Calculated properties

Within HSEsol, K3MgCoBiO6 (C2) is found to have a highest spin moment of any atom of 2.703 Bohr magnetons. wurtzite GaN (P63mc) (+2% biaxial strain in the (10-10) plane) was studied in HSE, where its mean atomic volume equals 11.7 Å3/atom. As measured, unstrained GaN (P63mc) has a volume of 11.52 Å³/atom (diffraction). Ti2SrN3 (Immm) was studied in HSE, where its Debye temperature from elastic constants equals 668.8 K. Within rev-vdW-DF2, K2PbZrTe4 (P2/m) (remark: doubtful: it includes the strain energy of another functional's geometry) is found to have an E_form of -0.87 eV atom⁻¹. Within SevenNet-l3i5 (machine-learned potential), Pd7Ca (Fm-3m) is found to have a lowest optical phonon frequency at Γ (imaginary shown as negative) of 83.76 cm-1. Within r²SCAN, RhCaP (P-6m2) is found to have a mean atomic volume of 19.4 Å3/atom. Within r²SCAN+D3(BJ), F (I4/m) (at 1 GPa) is found to have a lowest optical phonon frequency at Γ (imaginary shown as negative) of -83.11 cm-1. Within PBE0-1/3, LaAg2Au2In (Imm2) (remark: doubtful: it includes the strain energy of another functional's geometry) is found to have a mixing enthalpy with respect to F-43m LaAg4In and F-43m LaAu4In of -27.44 meV atom⁻¹.